When Pt2In3 (P-3m1) (-3% uniaxial strain along [11-20]) is calculated with SOGGA, the density of states within about 0.2 eV of the Fermi energy is 0.247 states/eV per atom.
We ran PET-OMat-S (machine-learned potential) on In2NP (P3m1, no. 156) (ordered P3m1 structure with 38% unlike-atom pairs) and found that its E − E(P3m1 order, 25% unlike pairs) is 6.021 meV atom⁻¹.
When PtSn3S6Se2 (C2, no. 5) is calculated with SevenNet-l3i5 (machine-learned potential), the polycrystalline shear modulus in the Voigt-Reuss-Hill approximation is 17.71 GPa, the modulus of elasticity (Hill average) is 45.34 GPa, the ν_H is 0.281, the v_L (polycrystal) is 3.353 km s⁻¹, the transverse elastic wave velocity in the polycrystal is 1.852 km s⁻¹ and the Θ_D (elastic) is 212.5 K.
We ran M08-HX on C6H4Se4 (P21/c, no. 14) (with the lattice vectors of C6H4S4) and found that its computed energy band gap is 4.07 eV.
We ran GGA-PBEsol on LiNbO3-type ZnPbO3 and found that its theoretical density is 8.719 g cm⁻³, its mean nearest-neighbour distance is 2.047 Å, its lattice parameter a is 5.433 Å, its unit-cell edge length c is 14.33 Å and its avg. NN distance at the Pb site (6 neighbors) is 2.198 Å. Experimentally, it has a = 5.416, c = 14.332 Å (powder, synchrotron X-ray diffraction).
We ran PBE0@PBE on a sheet of InSe (-0.8% uniaxial strain along a shortest lattice vector) and found that its computed E_g (direct) is 2.996 eV.
When CsKTeSe (P3m1, no. 156) (ε = +2.4% along [11-20], all other strain components zero) is calculated with WC, the electron effective mass is 0.37 m₀.
We ran GGA-PBEsol on V5Ir4Pd (P4/mmm, no. 123) and found that its density of states within about 0.2 eV of the Fermi energy is 1.066 states/eV per atom.
We ran r2SCAN-L on CaGe2P2 (R-3m, no. 166) ((0001) in-plane biaxial strain of +1.6%, no out-of-plane cell relaxation) and found that its density of states within about 0.2 eV of the Fermi energy is 0.054 states/eV per atom.
When CuRhNi2Al2 (Amm2, no. 38) is calculated with r²SCAN, the mean atomic volume is 12.2 Å³ per atom.
We ran mBEEF on HgAl4As4Se (R3m, no. 160) (with the lattice vectors of HgGa4As4Se) and found that its electron effective mass is 0.14 m₀.
We ran r²SCAN on In3Ga3P2As4 (P3m1, no. 156) and found that its formation energy per atom is -0.39 eV/atom.